Simulation summary

PBEsol predicts that rhombohedral Ni3PtSi4 (No. 146) has a volume per atom of 12.1 Å^3/atom.
AM05 gives LuLiH2F2 (R3m) (at 8 GPa) a volume per atom of 10.4 Å^3/atom.
PET-OMat-S+D3(BJ) (machine-learned potential) gives In4TeSeS2 (P3m1) a volume per atom of 29.2 Å^3/atom.
PBE predicts that cubic Be2Ta (No. 227) (12 GPa) has a volume per atom of 10.9 Å^3/atom.
MS2 gives C (Fd-3m) a volume per atom of 5.6 Å^3/atom. In experiments on it, the volume is 5.67 Å³/atom (313 K, diffraction).
SCAN gives rhombohedral TiW4 (No. 166) a volume per atom of 15.4 Å^3/atom.
EAM (force field) predicts that orthorhombic AgMo (No. 67) has a volume per atom of 16.8 Å^3/atom.
PET-OMat-S (machine-learned potential) gives rhombohedral MoN2Nb (No. 166) a volume per atom of 10.6 Å^3/atom.